Computed values

BaPbHgF6 in P3m1; DD-r2SCANH with spin-orbit coupling; calculated bandgap 5.36 eV
CrF₂ in P2₁/c, no. 14; r2SCANh; calculated bandgap 2.95 eV
LiNiO2 in C2; r2SCAN+U; largest local moment 1.59 Bohr magnetons; μ_0M_s 0.00 T; energy by which FM order is favored over the best competing order -50 meV per magnetic atom
Cs₂GdI₆Li in P6₃mc, no. 186; DFT (PBE); formation enthalpy -1.42 eV per atom
AsCsHg in P6₃/mmc, no. 194; r2SCAN+rVV10; bulk modulus B_0 30 GPa
LuIr2P2 in I4/mmm; r2SCAN meta-GGA; formation enthalpy -0.88 eV per atom
GeScTi in I4/mmm, no. 139; DFT (PBE); largest local moment 0.41 Bohr magnetons; μ_0M_s 0.00 T; modulus of the electron spin polarization P(E_F) 0.0 %; energy by which FM order is favored over the best competing order -6 meV per magnetic atom
AgI8Br in C2; r2SCAN+rVV10; average volume per atom 38.1 Å³/atom
Al₂O₄Sr in Ama2, no. 40; r2SCAN meta-GGA; calculated density 3.54 g/cm³; E_coh 6.21 eV per atom
AsNU in P4/nmm, no. 129; r2SCAN+rVV10; average volume per atom 18.3 Å³/atom
Cu4TiS4 in I-42m; DD-r2SCANH with spin-orbit coupling; calculated bandgap 2.36 eV
CaCuN in Pmmm, no. 47; r2SCAN meta-GGA; average volume per atom 15.2 Å³/atom
WMoTe4 in P-6m2; r2SCAN meta-GGA; average volume per atom 27.0 Å³/atom
NaIO3 in Cc; r2SCAN+rVV10; average volume per atom 15.3 Å³/atom; vs experiment: NaIO3 (Pna21): volume = 14.94 Å³/atom (diffraction)
Cl₄MnSn in Fdd2, no. 43; r2SCAN+U+rVV10; largest local moment 4.48 Bohr magnetons; μ_0M_s 0.00 T; energy by which FM order is favored over the best competing order -14 meV per magnetic atom
Mo₂SnTi in P4₂/mmc, no. 131; r2SCAN meta-GGA; magnetic moment per atom 0.00 Bohr magnetons per atom
OsSbTe in P2₁/c, no. 14; r2SCAN meta-GGA; magnetic moment per atom 0.00 Bohr magnetons per atom
GeScZr in Pnma, no. 62; r2SCAN meta-GGA; average volume per atom 21.1 Å³/atom
CaGeO₅Si in C2/c, no. 15; r2SCAN meta-GGA; calculated density 4.24 g/cm³; E_coh 5.85 eV per atom
Cl₂Cu in Pca2₁, no. 29; r2SCAN+rVV10; calculated density 3.64 g/cm³; ΔE vs. competing phases 22 meV per atom; E_coh 3.03 eV per atom; vs experiment: Cl2Cu (C2/m): cohesive energy = 2.85 eV per atom (heats of formation); Cl2Cu (tolbachite, C2/m): density = 3.4 g/cm³
LuNPd in P4/mmm, no. 123; DFT (PBE); average volume per atom 15.2 Å³/atom
AuPb2 in Pnma; r2SCAN meta-GGA; average volume per atom 28.6 Å³/atom; vs experiment: AuPb2 (I4/mcm): volume = 25.13 Å³/atom (diffraction)
AcUC₂H in Imma, no. 74; DFT (PBE); formation enthalpy -0.03 eV per atom
Ca2C3 in P21/c; r2SCAN meta-GGA; magnetic moment per atom 0.00 Bohr magnetons per atom
BaHf₂SrTe₆ in Pmn2₁, no. 31; r2SCAN+rVV10; calculated density 6.90 g/cm³; ΔE vs. competing phases 28 meV per atom; E_coh 4.65 eV per atom
CoFe₂NiSe₈ in P2/m, no. 10; r2SCAN+rVV10; average volume per atom 17.0 Å³/atom
YNiAl in P-62m; r2SCAN meta-GGA; calculated density 5.35 g/cm³; ΔE vs. competing phases 8 meV per atom; E_coh 4.71 eV per atom; Fermi-level density of states 0.78 per eV per atom
LaRh₃ in R-3m, no. 166; DFT (PBE); magnetic moment per atom 0.00 Bohr magnetons per atom
AgF₆Mn₂ in R3, no. 146; r2SCAN+U; calculated density 4.52 g/cm³; ΔE vs. competing phases 45 meV per atom
Ba3AsI3 in R3c; r2SCAN+rVV10; calculated density 5.13 g/cm³; ΔE vs. competing phases 7 meV per atom; E_coh 3.91 eV per atom
CFe₃Ta₃ in Fd-3m, no. 227; r2SCAN meta-GGA; magnetic moment per atom 0.87 Bohr magnetons per atom
jervisite (NaO₆ScSi₂); an optimally tuned hybrid; calculated bandgap 8.94 eV